Simulation summary

Q: What does DFT-r2SCAN give for cubic titanium dioxide (Fd3̄m)?
A: The formation energy is -3.19 eV atom⁻¹.
When TiO2 (rutile, P42/mnm) is measured, the formation enthalpy is -944.75 kJ/mol (298 K).

Task: estimate the r²SCAN+rVV10 result for monoclinic Ge₂Te₃ (C2/c).
Answer: bulk elastic modulus 14 GPa

Task: estimate the r²SCAN+rVV10 result for tetragonal PrSF (P4/nmm).
Answer: V/N 18.3 Å3/atom
In the lab, it shows a volume of 18.13 Å³/atom (diffraction).

Task: estimate the DFT-r2SCAN result for triclinic BiAl₈In₃P₁₂ (P1).
Answer: net magnetization 0.00 Bohr magnetons per atom